Calculated properties

crystal; space group; functional; shear modulus [GPa]; Young modulus [GPa]; expt.
In5Ir2Hf4; P2/m, no. 10; r2SCAN; 56; 142; -
ditungsten boride; I4/mcm, no. 140; PBEsol; 168; 434; -
erbium monosilicide; Cmcm, no. 63; r2SCAN; 72; 175; -
WC-type VN; P-6m2; r2SCAN; 279; 664; "VN (NaCl type, Fm-3m): shear modulus = 142 GPa; VN (cubic, Fm-3m): Young's modulus = 380 GPa (298 K)"
NiY2KC5; Pmn21, no. 31; r2SCAN; 26; 71; -
V2ReCo; P42/mmc; r2SCAN; 127; 326; -
L12 trititanium aluminide; -; PBEsol; 72; 179; Ti3Al (P63/mmc): shear modulus = 59 GPa, Young's modulus = 144.7 GPa
In2Zr; I41/amd, no. 141; r2SCAN; 50; 128; -
Y5C2Te3; P63/mmc, no. 194; r2SCAN+rVV10; 57; 141; -